graphite (C) (P63/mmc) by r2SCAN+rVV10 → atomic volume 9 A^3/atom; vs measured: volume = 8.82 Å³/atom (diffraction)
hexagonal titanium arsenide (P63/mmc, no. 194) by DFT-PBE → formation enthalpy -0.9 eV per atom
trigonal Al6AgNi3 (P-3m1, no. 164) by MACE-MPA-0 (machine-learned potential) → GH 69.94 GPa, Young's modulus (Voigt–Reuss–Hill average) 177.1 GPa, C11 215.0 GPa, C12 83.04 GPa, C13 67.97 GPa, C33 271.7 GPa
trigonal WZrC (P3m1, no. 156), neutral hydrogen in an interstitial position (H_{i}), 27-atom supercell, referenced to the pure elements by DFT-PBEsol → energy of formation -0.9 eV
rhombohedral Al2Ga3As5 (R3m, no. 160), (11-20) slab, 6.0 Å slab by DFT-PBEsol → ionisation energy 5.2 eV
rhombohedral rubidium chloride (R-3m, no. 166), chlorine-site selenium (Se_{Cl}), (111)-oriented, in-plane biaxial strain of +1%, 1 of 16 sites doped by rVV10 → computed maximum bandgap in the neighbourhood of the Fermi energy 3.192 eV, computed gap between the highest occupied and lowest unoccupied levels 0.000 eV; vs measured: undoped RbCl (Fm-3m): band gap = 8.5 eV
Ga4Al4P5As3 (Cm), Si substituting for P (site 2 of 5), 1 in 10 by DFT-PBEsol → substitutional energy 2.0 eV
cinnabar-type mercury selenide (P3121, no. 152), neutral mercury vacancy (V_{Hg}), supercell size: 24 atoms, chemical potential limit: Se-rich by DFT-PBEsol → energy of formation 1.6 eV
rhombohedral Al2SbP (R3m, no. 160), (11-20) slab, 6.2 Å slab by MACE-MPA-0 (machine-learned potential) → surface energy γ 0.5 J/m^2
rhombohedral HgCdSTe (R3m, no. 160), (11-20) slab, 6.6 Å slab by DFT (LDA) → CBM depth below vacuum 4.3 eV
monoclinic Al6PtNi3Ru2 (Cm, no. 8) by DFT-PBEsol → electronic DOS in a window of about ±0.4 eV centered on the Fermi energy 0.395 states/eV per atom, mixing enthalpy with respect to Cmmm RuNi2Al3 and Cmmm RuPt2Al3 4.649 meV atom⁻¹
rhombohedral Pb5SeTe4 (R-3m, no. 166), (11-20) slab, 4.5 Å slab by DFT-PBE → ionisation energy 4.6 eV
rock salt cadmium selenide, (001) slab, 14.3 Å slab by DFT-PBE → work function φ 5.1 eV
orthorhombic Sc2YN3 (Immm, no. 71), (010) slab, 6.9 Å slab by DFT-PBEsol → surface energy γ 1.2 J/m^2
tetragonal SnMg2SiN4 (I-4, no. 82), (100) slab, 4.7 Å slab by DFT-HSE06 → computed bandgap 1.8 eV
hexagonal Co6TiSi6 (P6/mmm, no. 191) by DFT (LDA) (remark: doubtful: it includes the strain energy of another functional's geometry) → formation enthalpy -0.7 eV per atom
trigonal AlGaSb2 (P3m1, no. 156), (11-20) slab, 4.3 Å slab by DFT-PBEsol → ⟨dNN⟩ 2.609 Å, film thickness t from the outermost nuclear positions 2.774 Å, minimum distance between any two atoms 2.596 Å
molybdenum disulfide, isolated sheet by PET-MAD-S 1.6 (machine-learned potential) → average in-plane Young's modulus of the sheet 126.4 N/m
Sn3ZnO4 (Pmm2) by PBE+D3(BJ) → formation enthalpy -1.2 eV per atom
trigonal MnCrTe2 (P-3m1, no. 164), (10-10) slab, 7.1 Å slab by DFT-PBEsol → electronic DOS in a window of about ±0.2 eV centered on the Fermi energy 0.615 states/eV per atom, spin polarization around the Fermi energy 3.35 %, max. atomic spin moment ms 3.669 μB
orthorhombic SnSrS3 (Pnma, no. 62), neutral sulfur vacancy (V_{S}) (next to 2 Sn), 40-atom supercell, referenced to the pure elements by DFT-PBEsol → energy of formation 1.6 eV
ZrVC2 (R-3m), (11-20) surface, 9.3 Å film by DFT-PBEsol → work function φ 3.5 eV
NbVAs2Br2, isolated sheet by DFT-PBEsol → lattice parameter along the a axis 3.378 Å, lattice parameter b 5.835 Å, ⟨dNN⟩ 2.513 Å, thickness d from the bottommost to the topmost atom 3.368 Å, average nearest-neighbor distance around Nb (CN = 6) 2.607 Å
hexagonal HfSTe (P63mc, no. 186), isolated sheet, number of layers: 1 by DFT-PBE (remark: doubtful) → ionisation energy 5.1 eV